compound, space group, system, theory, remark, result, experiment
ordered Sn0.2Si0.8C, Cm, "neutral C antisite on the Si site (site 1 of 4), 30-atom cell, from the pure elements", GGA-PBE, doubtful: it includes the strain energy of another functional's geometry, formation energy 3.32 eV, -
gallium arsenide, -, -, PBE+D3, -, longitudinal speed of sound in a polycrystal 4.976 km/s; transverse speed of sound in a polycrystal 2.914 km/s; elastic Debye temperature 334.3 K, "longitudinal speed of sound = 5150 m/s, transverse speed of sound = 3.35 km/s (300 K), Debye temperature = 344 K (0 K)"
HfZrTiN3, P3m1, "neutral missing Ti atom, 24-atom cell, from the pure elements", PET-OMat-S (machine-learned potential), -, formation energy 2.87 eV, -
Ga3As2Sb, I-4m2, "Ga-site In (next to 4 As), 1 in 15", SevenNet-l3i5 (machine-learned potential), -, substitution energy 0.15 eV, -
YSc2Ga2N5, R-3m, "neutral missing N atom (next to 3 Ga and 3 Sc), 30-atom cell", GGA-PBEsol, -, mean outward shift of the defect site's first shell of neighbours 0.074 Å; largest shift of a host atom 0.089 Å, -
boron subphosphide, R-3m, -, PBE+D3(BJ), -, theoretical band gap 2.50 eV, "band gap = 3.3 eV (boron carbide type, 300 K, indirect, E perpendicular to c, optical absorption)"
ordered Sc0.125Ga0.5Al0.375N, Pm, "neutral missing Ga atom (site 1 of 4), 32-atom cell, from the pure elements", DFT-LDA, doubtful: it includes the strain energy of another functional's geometry, formation energy 7.22 eV, -
hexagonal gadolinia (0001) surface, P-3m1, 5.8 Å film, DFT-LDA, -, magnetic moment 2.80 μB per atom, -
G-phase MnAl12, -, "Al-site Si, 1 in 24", DFT-LDA, doubtful: it includes the strain energy of another functional's geometry, substitution energy 0.26 eV, -
LiHS, Pmc21, "Br substituting for S (site 1 of 2), 1 in 8", r2SCAN+D4, -, net spin moment of the cell 1 μB; largest spin moment on one atom 0.345 μB, -
monoclinic ZrO2, P21/c, "(010) surface, 5.2 Å film", GGA-PBE, -, theoretical smallest direct gap 2.141 eV, "bulk ZrO2 (monoclinic, P21/c): smallest direct gap = 5.3 eV (electron energy loss spectroscopy)"
TaNb2Co8Ni, Pmm2, -, PET-OMat-S (machine-learned potential), -, bulk modulus 208 GPa, -
TiZnTe4 (100) surface, P2/m, 11.8 Å film, DFT-LDA, -, work function 5.25 eV, -
Si5P6O25, R-3, "neutral missing Si atom (site 3 of 3), 36-atom cell", GGA-PBE, -, mean outward shift of the defect site's first shell of neighbours -0.075 Å; largest shift of a host atom 0.243 Å, -
MoReS2Te2, Imm2, -, GGA-PBE, -, theoretical band gap 0.00 eV, -
ordered In0.5Ga0.5N, P3m1, "neutral missing N atom (next to 1 Ga and 3 In), 36-atom cell, from the pure elements", PET-OMat-S+D3(BJ) (machine-learned potential), -, formation energy 1.12 eV, -